| crystal | space group | theory | remark | result | experiment |
|---|---|---|---|---|---|
| In5Al7O18 | Cm, #8 | HSE06 | - | theoretical smallest direct band-gap energy Eg,dir 4.60 eV; ρ_calc 5.13 g/cm³; decomposition energy (negative if stable) 48 meV per atom | - |
| Ca3GeS4 | Pmn21, #31 | HSE06 | - | theoretical smallest direct band-gap energy Eg,dir 1.69 eV; theoretical Eg (with SOC) 1.68 eV; ρ_calc 2.89 g/cm³; decomposition energy (negative if stable) 34 meV per atom | - |
| Dy3CdO2(BH4)2Br4F | P3 | r2SCAN | 4f levels left out | theoretical smallest direct band-gap energy Eg,dir 3.94 eV | - |
| CuSc5O8 | C2, #5 | HSE06 | - | theoretical smallest direct band-gap energy Eg,dir 3.96 eV; ρ_calc 4.23 g/cm³; decomposition energy (negative if stable) 87 meV per atom | - |
| SrCa2GeI2 | C2/m | HSE06 | - | theoretical smallest direct band-gap energy Eg,dir 0.31 eV | - |
| Hg2CdTeSeS | Cc, #9 | HSE06 | - | theoretical smallest direct band-gap energy Eg,dir 0.44 eV; theoretical Eg (with SOC) 0.32 eV | - |
| Rb2PaTaO6 | Fm-3m, #225 | HSE06 | - | theoretical smallest direct band-gap energy Eg,dir 4.81 eV; theoretical Eg (with SOC) 4.65 eV | - |
| Mg2ZnBeTe4 | Pm, #6 | HSE06 | - | theoretical smallest direct band-gap energy Eg,dir 2.09 eV | - |
| Cs2NiO4 | Pnma, #62 | HSE06 | - | theoretical smallest direct band-gap energy Eg,dir 2.60 eV | - |
| CsGaSb4Si2Se12 | P-42c, #112 | HSE06 | - | theoretical smallest direct band-gap energy Eg,dir 2.42 eV; theoretical Eg (with SOC) 2.37 eV | - |
| BiGaO3 | R-3, #148 | HSE06 | - | theoretical smallest direct band-gap energy Eg,dir 4.08 eV | - |
| Zn9O8(OH)F | Pm, #6 | HSE06+D3 | - | theoretical smallest direct band-gap energy Eg,dir 2.70 eV; ρ_calc 5.58 g/cm³; decomposition energy (negative if stable) 14 meV per atom | - |
| pyrochlore Y2Hf2O7 | Fd-3m | HSE06 | - | theoretical smallest direct band-gap energy Eg,dir 4.80 eV | - |
| Bi12MoO20 | I23, #197 | r2SCAN+rVV10 | - | theoretical smallest direct band-gap energy Eg,dir 0.37 eV | - |
| MgAl2C2 | P42/nmc | HSEsol | - | theoretical smallest direct band-gap energy Eg,dir 3.32 eV; ρ_calc 2.68 g/cm³; decomposition energy (negative if stable) 123 meV per atom | - |
| tetragonal strontium titanium oxide | I4/mcm, #140 | HSE06 | - | theoretical smallest direct band-gap energy Eg,dir 3.38 eV; theoretical Eg (with SOC) 3.37 eV | band gap 3.26 eV (perovskite, single crystal, 3 K, optical absorption) |
| MgVO2 | R-3m, #166 | HSE06 | - | theoretical smallest direct band-gap energy Eg,dir 3.53 eV | - |
| Li6O2Te | Fm-3m, #225 | HSE06 | - | theoretical smallest direct band-gap energy Eg,dir 2.51 eV; theoretical Eg (with SOC) 2.36 eV; ρ_calc 2.65 g/cm³; decomposition energy (negative if stable) 177 meV per atom | - |
| CdCl2·H2O | P-1, #2 | HSE06+D3 | - | theoretical smallest direct band-gap energy Eg,dir 5.10 eV; ρ_calc 3.28 g/cm³ | - |
| RbBiO2 | C2/c, #15 | r2SCAN | - | theoretical smallest direct band-gap energy Eg,dir 2.43 eV | - |
| CuAu-ordered InGaP2 | P-4m2 | r2SCANh | - | theoretical smallest direct band-gap energy Eg,dir 1.89 eV; theoretical Eg (with SOC) 1.85 eV; ρ_calc 4.50 g/cm³; decomposition energy (negative if stable) 29 meV per atom | Ga0.5In0.5P (alloy, F-43m): band gap 1.9 eV (298 K, direct, random alloy (disordered Ga/In)); InGaP2 (alloy, F-43m): band gap 1.9 eV (295 K) |
| MgZnSnIrSbO8 | P21, #4 | HSE06 | - | theoretical smallest direct band-gap energy Eg,dir 2.47 eV; ρ_calc 6.99 g/cm³; decomposition energy (negative if stable) 55 meV per atom | - |
| K2Mg2(SO4)3 | P213 | HSE06 | - | theoretical smallest direct band-gap energy Eg,dir 7.71 eV | - |
| InAlSb2 | P-4m2, #115 | HSE06 | - | theoretical smallest direct band-gap energy Eg,dir 1.27 eV; theoretical Eg (with SOC) 1.03 eV | - |
| inverse spinel magnesium ferrite | P4122, #91 | HSE06 | - | theoretical smallest direct band-gap energy Eg,dir 3.56 eV | - |
| Sn3SbI5Cl4 | P-1, #2 | HSE06+D3 | - | theoretical smallest direct band-gap energy Eg,dir 2.95 eV; theoretical Eg (with SOC) 2.72 eV; ρ_calc 4.39 g/cm³; decomposition energy (negative if stable) 60 meV per atom | - |
| BeCdSn2P4 | I-4 | HSE06 | - | theoretical smallest direct band-gap energy Eg,dir 1.59 eV; theoretical Eg (with SOC) 1.55 eV | - |
| Rb2HgF4 | Cmce, #64 | HSE06 | - | theoretical smallest direct band-gap energy Eg,dir 3.73 eV | - |
| Ca2LuTaO6 | Pc | HSE06 | - | theoretical smallest direct band-gap energy Eg,dir 6.15 eV | - |
| WONH | P3m1 | HSE06 | - | theoretical smallest direct band-gap energy Eg,dir 3.32 eV | - |
| TlAlF6 | R-3, #148 | HSE06 | - | theoretical smallest direct band-gap energy Eg,dir 5.61 eV | - |
| Bi2NiO4 | P21/c, #14 | HSE06 | - | theoretical smallest direct band-gap energy Eg,dir 3.13 eV | - |